Computed values

DFT (PBE) run on Li₂BiNbO₆ (Amm2, orthorhombic) finished: volume = 15.4 Å³ per atom
DFT (PBEsol) run on L10 FePd (P4/mmm), spins alternating (001) planes finished: density of states within about 0.4 eV of the Fermi level = 1.026 states/eV per atom, largest spin moment on one atom = 2.900 μB, energy relative to the ferromagnetic start = 74.84 meV per Fe atom; vs observed: FePd (P4/mmm): ordered moment 3.01 μB (for Fe, extrapolated from room temperature to 0 K, by neutron diffraction)
vdW-DF-C09 run on In₂GaAlO₆ (P-6m2, hexagonal) finished: electron effective mass = 0.22 electron masses
PET-OMat-S (machine-learned potential) run on TaCo₂Ag (P4/mmm, tetragonal) (remark: without LO-TO splitting) finished: highest zone-center phonon = 248 cm⁻¹
DFT (PBEsol) run on KLaTi₂O₆ (I-42m, tetragonal) finished: calculated smallest direct gap = 1.980 eV
DFT (PBEsol) run on GaBP₂ (P3m1, trigonal), +2% biaxial strain in (0001), no Poisson relaxation finished: mean distance to the nearest neighbour = 2.095 Å, shortest distance from P to its first shell of neighbours = 1.983 Å, longest distance from P to its first shell of neighbours = 2.350 Å
r2SCAN meta-GGA run on HfZr₂SnO₈ (I-4, tetragonal) (remark: doubtful: it includes the strain energy of another functional's geometry) finished: formation energy = -3.31 eV per atom
PET-MAD-S 1.6 (machine-learned potential) run on ScHfRu₂ (P4/mmm, tetragonal) finished: formation energy = -0.78 eV per atom
PET-MAD-S 1.6 (machine-learned potential) run on Sb₂CS (R3m, rhombohedral) finished: elastic constant C11 = 106.3 GPa, elastic constant C12 = 52.49 GPa, elastic constant C13 = 9.68 GPa, elastic constant C33 = 190.4 GPa, elastic constant C44 = -15.31 GPa
revPBE+D3(BJ) run on GaN, (0001) biaxial strain, ε = +2% finished: calculated band gap = 1.64 eV; vs observed: unstrained GaN (hexagonal, P63mc): band gap 3.4 eV
DFT-LDA run on CaMoSe₂Cl (I-4m2, tetragonal) finished: formation energy = -0.94 eV per atom
rev-vdW-DF2 run on SnGeSe2, sheet, +2.4% biaxial strain in its plane finished: ionization energy = 5.24 eV
DFT-LDA run on Ag₃CuNi₂Sn₂ (Pm, monoclinic), (001) biaxial strain, ε = -1% finished: density of states within about 0.4 eV of the Fermi level = 0.414 states/eV per atom
PW91 run on ordered Sn₀.₂₅Ge₀.₃₇₅Si₀.₃₇₅ (Cm, monoclinic) finished: volume = 25.3 Å³ per atom
PBE+D3(BJ) run on Ga3AlB2P6 (P-6m2) finished: density of states within about 0.4 eV of the Fermi level = 0.331 states/eV per atom
HSE06 hybrid DFT run on SnGeSi₂O₈ (Imm2, orthorhombic), (010) biaxial strain, ε = +2% finished: calculated band gap = 3.96 eV